{"compound": "B2 CoFe", "space_group": "Pm-3m", "method": "AM05", "net magnetic moment [μB per atom]": 2.3, "experiment": "saturation moment per atom 2.5 μB (0 K)"}
{"compound": "AgAlTe2", "space_group": "I-42d", "system": "+1.5% axial strain in the [100] direction", "method": "DFT (LDA)", "lowest optical phonon at the zone centre (negative if imaginary) [cm⁻¹]": 34.24}
{"compound": "FeMnB", "space_group": "Fmmm", "method": "DFT (LDA)", "density of states within about 0.2 eV of the Fermi level [states/eV per atom]": 1.357, "spin polarisation near the Fermi level [%]": 34.65, "largest spin moment on one atom [μB]": 0.911}
{"compound": "ordered Si0.5Sn0.5", "space_group": "Pmma", "system": "-3% axial strain in the [010] direction", "method": "DFT (LDA)", "longest distance from Si to its first shell of neighbours [Å]": 2.552, "mean transverse strain [%]": 0.765}
{"compound": "MnNi2Si", "space_group": "Fm-3m", "method": "optB86b-vdW", "volume [Å³ per atom]": 11}
{"compound": "2H-CuAlO2", "space_group": "P6_3/mmc", "system": "P = 5 GPa", "method": "SevenNet-0 (machine-learned potential)", "volume [Å³ per atom]": 10, "experiment": "CuAlO2 (P63/mmc) at ambient pressure: volume 9.99 Å³/atom (diffraction)"}
{"compound": "TiSiC2", "space_group": "P3m1", "method": "DFT (PBE)", "remark": "doubtful", "static dielectric constant": 23}
{"compound": "Mo3ReS6Se2", "space_group": "P3m1", "method": "PBE+D3(BJ)", "formation energy [eV per atom]": -0.8}
{"compound": "GeCSe4", "space_group": "Cc", "method": "optB86b-vdW", "remark": "doubtful: it includes the strain energy of another functional's geometry", "formation energy [eV per atom]": 0.3}
{"compound": "CdCl2-type MnCl2", "method": "PBE+D2", "remark": "not the ground state", "largest spin moment on one atom [μB]": 4.369}
{"compound": "BiSb3Te6", "space_group": "R3m", "system": "biaxially strained by +0.75% in the (0001) plane", "method": "PET-OMat-S+D3(BJ) (machine-learned potential)", "energy relative to the unstrained cell [meV/atom]": 0.422, "mean in-plane stress, positive in tension [GPa]": 0.276}
{"compound": "MgNbO3", "space_group": "Pm-3m", "method": "DFT (PBEsol)", "volume [Å³ per atom]": 12}
{"compound": "CuGaTe2", "space_group": "P4/mmm", "method": "PBE+D3(BJ)", "computed band gap [eV]": 0.0, "experiment": "CuGaTe2 (chalcopyrite, I-42d): band gap 1.23 eV"}
{"compound": "Ba2TiSnO6", "space_group": "P4/mmm", "system": "+1% axial strain in the [100] direction", "method": "TPSS", "computed smallest direct gap [eV]": 2.961}
{"compound": "WZ GaAs", "method": "hybrid DFT (HSE06)", "computed band gap [eV]": 1.1, "experiment": "GaAs (F-43m): band gap 1.4 eV (300 K)"}
{"compound": "Na2CoC2O6", "space_group": "P-1", "method": "DFT (r2SCAN)", "largest spin moment on one atom [μB]": 2.720}
{"compound": "ordered Ba0.5Sr0.5TiO3", "space_group": "Pmm2", "system": "+2.4% axial strain in the [001] direction", "method": "rigid-ion Morse (force field)", "remark": "doubtful", "energy relative to the unstrained cell [meV/atom]": 5.099, "uniaxial stress, positive in tension [GPa]": 5.406}
{"compound": "CrTaTe4", "space_group": "P2/m", "system": "ferromagnetically ordered", "method": "rev-vdW-DF2", "formation energy [eV per atom]": -0.2}
{"compound": "Fe3Al3Te4O4", "space_group": "R3m", "method": "DFT (PBE)", "volume [Å³ per atom]": 18}
{"compound": "ordered In0.2Ga0.6Al0.2Sb", "space_group": "R3m", "system": "biaxially strained by -2% in the (0001) plane", "method": "DFT (PBE)", "lattice constant a [Å]": 4.370, "lattice constant c [Å]": 55.15, "density [g/cm³]": 5.241, "mean distance to the nearest neighbour [Å]": 2.690, "shortest distance from Ga to its first shell of neighbours [Å]": 2.679, "longest distance from Ga to its first shell of neighbours [Å]": 2.694}
{"compound": "ZrNbN2", "space_group": "I41/amd", "method": "DFT (LDA)", "formation energy [eV per atom]": -1.8}
{"compound": "Al2AsSb", "space_group": "P3m1", "method": "GW (G0W0 from PBE)", "computed band gap [eV]": 0.7}
{"compound": "ordered LiCl0.5I0.5", "space_group": "R-3m", "system": "biaxially strained by -3.6% in the (10-10) plane", "method": "DFT (LDA)", "remark": "without LO-TO splitting", "highest zone-center phonon frequency [cm⁻¹]": 373}
{"compound": "C15b Laves phase MgCu4Sn", "system": "+2% axial strain in the [110] direction", "method": "DFT (r2SCAN)", "volume [Å³ per atom]": 14}
{"compound": "L10 PtZn", "method": "CHGNet 0.3.0 (machine-learned potential)", "remark": "doubtful: it relaxed to a cell whose proportions differ from the given one's by over 8%", "lowest optical phonon at the zone centre (negative if imaginary) [cm⁻¹]": 99.88}
{"compound": "In2PI", "space_group": "P-6m2", "system": "at 2 GPa", "method": "DFT (LDA)", "volume [Å³ per atom]": 30}
{"compound": "ordered Ge0.5Si0.5O2", "space_group": "Cmmm", "system": "+2.4% axial strain in the [001] direction", "method": "GW (G0W0 from PBE)", "computed smallest direct gap [eV]": 5.235}
{"compound": "rhombohedral Bi2Se3", "space_group": "R-3m", "method": "PBE+D3(BJ)", "density [g/cm³]": 7.714, "mean distance to the nearest neighbour [Å]": 2.906, "lattice constant a [Å]": 4.145, "lattice constant c [Å]": 28.42, "mean distance from the Se site to its first shell of neighbours [Å]": 2.967, "experiment": "density 7.51 g/cm³ (tetradymite), a = 4.143, c = 28.636 Å (diffraction)"}
{"compound": "ScGa2PO7", "space_group": "Cm", "system": "+1.5% uniaxial strain along [010]", "method": "hybrid DFT (HSE06)", "computed smallest direct gap [eV]": 6.142}
{"compound": "Hf2RuTiO8", "space_group": "C222", "method": "MACE-MPA-0 (machine-learned potential)", "bulk modulus [GPa]": 154}
{"compound": "ScGa2AlO6", "space_group": "Cm", "method": "DFT (PBE)", "formation energy [eV per atom]": -2.5}
{"compound": "β-Si3N4", "space_group": "P63/m", "system": "+6.75% shear strain between [0001] and [11-20]", "method": "GLLB-SC", "computed band gap [eV]": 7.0, "experiment": "unstrained Si3N4 (amorphous): band gap 5.0 eV (approximate value)"}